compound, symmetry, theory, remark, ΔHf [eV/atom], lab value
cubic Nb₆PtAl, Pm-3, GGA-PBEsol, -, -0.33, -
TaIrSi2, Pmn21, GGA-PBE, -, -0.39, -
rhombohedral NaLaSeTe, R3m, GGA-PBEsol, -, -1.57, -
tetragonal Sr₂TiHfO₆, P4/mmm, SCAN, doubtful: it includes the strain energy of another functional's geometry, -3.62, -
tetragonal CsRbBr₂, P4/mmm, SevenNet-l3i5+D3(BJ) (machine-learned potential), -, -1.97, -
2H-tungsten(IV) sulfide, P6₃/mmc, rev-vdW-DF2, -, -0.97, formation enthalpy -259.4 kJ/mol (thermochemical tables)
tetragonal BaPbTi₂O₆, P4/mmm, PW91, -, -2.87, -
trigonal PtOS, P3m1, DFT-LDA, -, -0.63, -
trigonal PtTa₄C₄Sn, P3m1, LAK, doubtful: it includes the strain energy of another functional's geometry, -0.01, -
W2MoSi6, Fmmm, GGA-PBE, -, -0.38, -
rhombohedral AsSbSTe₂, R3m, r²SCAN, doubtful: it includes the strain energy of another functional's geometry, -0.08, -
TiSn3O6, P4/mmm, SevenNet-0 (machine-learned potential), -, -1.75, -
rhombohedral TaNb₆P₇, R-3m, AM05, doubtful: it includes the strain energy of another functional's geometry, -0.65, -
Cs2BaSnI6, P4/m, PBE+D3(BJ), doubtful: it includes the strain energy of another functional's geometry, -1.59, -
trigonal Ga₂PSb, P3m1, r²SCAN, doubtful: it includes the strain energy of another functional's geometry, -0.28, -
monoclinic Pt₇PdGeSi₇, Pm, GGA-PBEsol, -, -0.69, -
tetragonal Sr₂ZrRuO₆, P4/mcc, GGA-PBE, -, -2.55, -
tetragonal CdMnSe₂, I4₁/amd, GGA-PBE, -, -0.42, -
trigonal HgGe₂SnTe₅, P3m1, optB88-vdW, -, -0.08, -
triclinic Pt₂SSe₃, P-1, r²SCAN+rVV10, doubtful: it includes the strain energy of another functional's geometry, -0.44, -
orthorhombic VMn₃O₆, Cmmm, PBE+U, -, -2.00, -
monoclinic CdMnSeTe, Cm, GGA-PBE, doubtful: it includes the strain energy of another functional's geometry, -0.39, -
hexagonal Cs₄SnPCl₃, P-6m2, PET-MAD-S 1.6 (machine-learned potential), -, -1.37, -
rhombohedral TiPdSi₄, R-3m, DFT-LDA, doubtful: it includes the strain energy of another functional's geometry, -0.37, -